According to DFT-r2SCAN, Ca₃Nb₂O₈ (#12) has a computed Eg^dir of 4.949 eV. According to DFT-HSE06, chalcopyrite silver gallium diselenide (under uniaxial strain of +1.6% in the [110] direction) has a computed Eg^dir of 1.385 eV, a strain-induced change in total energy of 1.075 meV/atom and a uniaxial normal stress (compression negative) of 0.854 GPa. As measured, unstrained AgGaSe2 (I-42d) has a band gap of 1.77 eV (optical transmission edge). According to DSH, SrMgTi2N4 (P4mm) has a computed Eg^dir of 2.235 eV. At the r2SCAN-L level, delafossite silver indium oxide (under biaxial strain of +1.6% in the (112̄0) plane, other dimensions fixed) shows a computed Eg^dir of 1.045 eV. As measured, unstrained AgInO2 (3-layer polytype, R-3m) has a smallest direct gap of 3.0 eV (powder, diffuse reflectance). At the r2SCAN0 level, alpha-copper indium selenide (under uniaxial strain of -0.8% in the [110] direction) shows a computed Eg^dir of 1.595 eV. In the lab, unstrained CuInSe2 (chalcopyrite, I-42d) shows a band gap of 1.04 eV (300 K). At the r2SCANh level, In3Al2P3As2 (Imm2) (-1% biaxial strain in the (001) plane) shows a computed Eg^dir of 1.769 eV. According to mBEEF, BaSe2S (P-421m) has a computed Eg^dir of 1.692 eV. At the rev-vdW-DF2 level, Mo₃S₃Se₂Te (#8) (+1.5% isotropic strain within the (001) plane) shows a computed Eg^dir of 1.150 eV. At the DFT-HSE06 level, trimagnesium dinitride (Mg₃N₂) (#167) (under 16 GPa) shows a computed Eg^dir of 3.013 eV. As measured, Mg3N2 (anti-bixbyite, Ia-3) at ambient pressure has a band gap of 2.8 eV. At the DFT-HSE06 level, ZnCdGa₄O₈ (#12) (sheared by +1.2% between the [001] and [010] axes) shows a computed Eg^dir of 2.718 eV. According to DFT-HSE06, Cs2Ca2AsBi (P4mm) has a computed Eg^dir of 1.772 eV. At the HISS level, Sn2SiS2Se4 (P3m1) (at 2 GPa) shows a computed Eg^dir of 1.691 eV.